First-principles data

When LaNi2Sn2 (space group No. 11) is calculated with r²SCAN, the atomic volume is 20.3 A^3/atom.
We ran GGA-PBE on AlB2-type YB2 (space group P6/mmm) and found that its shear elastic modulus is 153 GPa and its elastic modulus (E) is 350 GPa.
When Cu2BeO3 (space group No. 119) is calculated with r²SCAN, the decomposition energy ΔE_d (compound minus competing phases) is 35 meV per atom.
We ran r²SCAN on La2PdH4O2 (space group No. 64) and found that its atomic volume is 12.5 A^3/atom.
When Cd2In4Bi3 (space group R-3m) is calculated with r²SCAN, the enthalpy of formation is 0.01 eV atom⁻¹.
We ran r2SCAN+D4 on Li7Bi2S3Br7 (space group No. 156) and found that its atomic volume is 24.8 A^3/atom.
When In2CrS4 (space group No. 141) is calculated with r²SCAN, the enthalpy of formation is -0.74 eV atom⁻¹.
We ran r2SCAN+D4 on BiSb (space group No. 160) and found that its theoretical density is 8.21 g cm⁻³ and its decomposition energy ΔE_d (compound minus competing phases) is -9 meV per atom. Experiment gives BiSb (R-3m) a density of 8.392 g/cm³ (284.15 K, specific gravity of Bi-Sb alloy).
We ran r²SCAN on Ta2Co3Si4 (space group No. 64) and found that its enthalpy of formation is -0.54 eV atom⁻¹.
When Th2Fe2Co15 (space group No. 166) is calculated with r²SCAN, the atomic volume is 13.0 A^3/atom.
When KYS2 (space group No. 194) is calculated with HSE, the calculated band gap is 3.33 eV. In experiments on KYS2 (R-3m), the band gap is 4.01 eV (doped, band edge in photoluminescence excitation).
When Al3VO6 (space group No. 146) is calculated with GGA-PBE, the maximum local magnetic moment is 1.48 μB, the J_s is 0.00 T and the ferromagnetic stabilization energy relative to the lowest competing magnetic order is -2 meV per magnetic atom.